DFT results

antiperovskite Fe3PdN was studied in RPBE, where its cell volume per atom equals 12.0 Å3/atom. Within r2SCAN+rVV10, scheelite-type PbWO4 [I41/a] (at 6 GPa) is found to have a hole effective mass (harmonic mean over directions) of 1.239 m0. Within DFT-PBE, ordered Ge0.5Si0.5O2 [Cmmm] (ε_biax = +1.6% in the (001) plane) is found to have a calculated E_g (direct) of 2.530 eV. Within DFT-PBE, InHg3O2 [Pmma] is found to have a mean density of states in a window of roughly ±0.4 eV centred on E_F of 0.282 states/eV per atom. Within PET-OMAD-S+D3(BJ) (machine-learned potential), In3Ga2AlAs6 [P-4m2] is found to have a bulk modulus of 64 GPa. Within PET-MAD-S 1.6 (machine-learned potential), V2W5N7 [Amm2] (applied [010]–[001] shear of +1.5%) is found to have an E_strain of 0.974 meV per atom and a shear component of the stress tensor of 2.265 GPa. Within revTPSS, ordered Ta0.75Nb0.25C [Pmmm] (remark: doubtful: it includes the strain energy of another functional's geometry) is found to have a heat of formation of -0.70 eV/atom. B6N3AsP2 [Cm] (ε_biax = +3% in the (001) plane) was studied in DFT-PBEsol, where its a equals 15.66 Å, its lattice constant b equals 2.981 Å, its c lattice constant equals 4.796 Å, its ρ_calc equals 3.616 g/cm3, its mean nearest-neighbour (NN) spacing equals 1.702 Å and its d_min(B–first shell) equals 1.575 Å. aluminium niobate (AlNbO4) [P-4m2] (fixed ScNbO4 cell) was studied in rSCAN (remark: doubtful), where its effective mass of electrons equals 0.72 m0. Experimentally, unstrained HfSiO4 (amorphous) has a static permittivity of 11. Within DFT-PBE, hafnium orthosilicate (HfSiO4) [Cmmm] (ε_biax = +1.2% in the (100) plane) is found to have a static dielectric constant of 35.9. Ag2BiSbO6 [R3] was studied in MS2 (remark: doubtful: the average over energy may be far from the value at the Fermi level itself, and can even change the other way), where its mean density of states in a window of roughly ±0.2 eV centred on E_F equals 0.147 states/eV per atom. Within GFN1-xTB (tight binding), ordered W0.5Mo0.5SSe [Cm] (uniaxial [001] strain of +1.2%) (remark: doubtful: it relaxed to a cell whose proportions differ from the given one's by over 8%) is found to have a cell volume per atom of 18.2 Å3/atom. ordered NaCl0.8Br0.2 [R-3m] (ε_biax = -1.2% in the (11-20) plane) was studied in DFT-PBEsol, where its c lattice constant equals 48.58 Å, its ρ_calc equals 2.483 g/cm3, its mean nearest-neighbour (NN) spacing equals 2.794 Å, its d_min(Br–first shell) equals 2.892 Å, its maximum first-shell bond length around bromine equals 2.915 Å and its ε_zz (z normal to the (11-20) plane) equals 0.901 %. TiMoN2O2 [C2/m] (+1% biaxial strain in the (010) plane, other dimensions held) was studied in GLLB-SC, where its calculated E_g (direct) equals 2.995 eV. Within DFT (LDA), MnSiCl6 [R3] is found to have a max. atomic spin moment m_s of 4.336 μB. Within DFT (LDA), Ga3AsSb2 [I-4m2] (under biaxial strain of +3% in the (001) plane, other dimensions fixed) (remark: doubtful) is found to have an E_strain of 18.47 meV per atom. Within DFT-PBEsol, In2GaP3 [P3m1] is found to have a heat of formation of -0.25 eV/atom. Within DFT-PBEsol, Y2Mn2O3S3 [P-4m2] is found to have a mean density of states in a window of roughly ±0.2 eV centred on E_F of 0.464 states/eV per atom, a spin polarization ratio near the Fermi energy of -25.91 % and a max. atomic spin moment m_s of 3.151 μB. When Ti (P63/mmc) is measured, the longitudinal speed of sound is 6.07 km/s (polycrystal, 295 K) and the transverse speed of sound is 3125 m/s (298 K). When Ti (α, A3, P63/mmc) is measured, the Debye temperature is 415 K. Within CHGNet 0.3.0 (machine-learned potential), face-centered cubic titanium is found to have a longitudinal acoustic velocity (polycrystalline average) of 4.481 km s⁻¹, an aggregate shear-wave velocity V_S of 1.152 km s⁻¹ and a Debye temperature from elastic constants of 151.0 K. Within PET-OMat-S (machine-learned potential), ordered Ge1.5Si1.5N4 [R-3m] is found to have a shear modulus (VRH average) of 209.4 GPa, an E_Hill of 494.4 GPa, a second-order elastic constant C11 of 570.3 GPa, a second-order elastic constant C12 of 123.6 GPa, a second-order elastic constant C13 of 77.23 GPa and a second-order elastic constant C33 of 624.5 GPa. TaWN2 [Pmm2] was studied in MACE-MPA-0 (machine-learned potential), where its cell volume per atom equals 10.3 Å3/atom. Within DFT (r2SCAN), CrMoN2 [P6_3/mmc] (under biaxial strain of +3.6% in the (0001) plane, other dimensions fixed) is found to have a mean density of states in a window of roughly ±0.2 eV centred on E_F of 0.719 states/eV per atom, an E_strain of 52.40 meV per atom and an average in-plane stress (tensile positive) of 24.31 GPa. A nanosheet of NbWS4 was studied in DFT-PBEsol, where its a equals 3.233 Å, its lattice constant b equals 5.614 Å, its mean nearest-neighbour (NN) spacing equals 2.411 Å and its thickness between the outermost atoms equals 3.130 Å. SnPtS4 [P-3m1] (fixed SnPtSe4 cell) was studied in PBE+D3(BJ), where its mean nearest-neighbour (NN) spacing equals 2.544 Å and its mean distance between the sulfur site and the 3 closest atoms equals 2.544 Å. Within DFT-PBE, ordered Ge0.5Sn0.5C [R3m] is found to have a ρ_calc of 6.024 g/cm3, a mean nearest-neighbour (NN) spacing of 1.842 Å, an a of 3.424 Å, a c lattice constant of 17.54 Å and a mean distance between the tin site and the 3 closest atoms of 2.174 Å. Within PET-OMat-S (machine-learned potential), Sn4SeTe3 [P4/mmm] is found to have a shear modulus (VRH average) of 20.16 GPa, an E_Hill of 51.53 GPa, a second-order elastic constant C11 of 64.88 GPa, a second-order elastic constant C12 of 44.46 GPa, a second-order elastic constant C13 of 6.42 GPa and a second-order elastic constant C33 of 104.2 GPa. Measurements on unstrained SrTiO3 (Pm-3m) find a smallest direct gap of 3.85 eV (spectroscopic ellipsometry at room temperature). tausonite (strontium titanium oxide) (uniaxial [001] strain of -2%) was studied in GW (G0W0 from LDA), where its calculated E_g (direct) equals 3.749 eV. strontium aluminum niobate (Sr2AlNbO6) [P4/mmm] (uniaxial [100] strain of +0.75%) was studied in PET-OMAD-S (machine-learned potential), where its cell volume per atom equals 12.0 Å3/atom. Within DFT-PBEsol, Fe2CoPd [Amm2] is found to have a net magnetic moment μ of 1.91 μB per atom. RuWN2 [R-3m] was studied in DFT-PBEsol, where its calculated electronic band gap equals 0.00 eV. Within DFT-PBEsol, CaSi6N8 [Imm2] is found to have a heat of formation of -1.23 eV/atom. Ni2In-type magnesium stannide was studied in RPBE (remark: doubtful), where its mean density of states in a window of roughly ±0.2 eV centred on E_F equals 0.335 states/eV per atom.